{"compound": "BaSnZrNbO₆", "space_group": "#99", "method": "LDA", "volume per atom [Å³/atom]": 13.6}
{"compound": "rubidium bromide (RbBr)", "space_group": "#221", "method": "optB88-vdW", "volume per atom [Å³/atom]": 35.0, "measured": "RbBr (Fm-3m): volume 40.65 Å³/atom (diffraction)"}
{"compound": "zinc-blende cadmium sulfide", "method": "BLYP", "volume per atom [Å³/atom]": 27.7, "measured": "volume 24.81 Å³/atom (diffraction)"}
{"compound": "Li₂TaNbO₆", "space_group": "#5", "system": "+0.5% biaxial strain in the (100) plane", "method": "PBEsol", "volume per atom [Å³/atom]": 12.0}
{"compound": "Ta₂NbN₃", "space_group": "#174", "method": "r2SCAN", "volume per atom [Å³/atom]": 11.4}
{"compound": "Pt₂GeSi", "space_group": "#31", "method": "PBEsol", "volume per atom [Å³/atom]": 15.5}
{"compound": "In₂ScAlN₄", "space_group": "#156", "method": "PET-MAD-S 1.6 (machine-learned potential)", "volume per atom [Å³/atom]": 14.0}
{"compound": "wurtzite indium nitride", "space_group": "#186", "method": "LDA", "volume per atom [Å³/atom]": 15.0, "measured": "volume 15.39 Å³/atom (diffraction)"}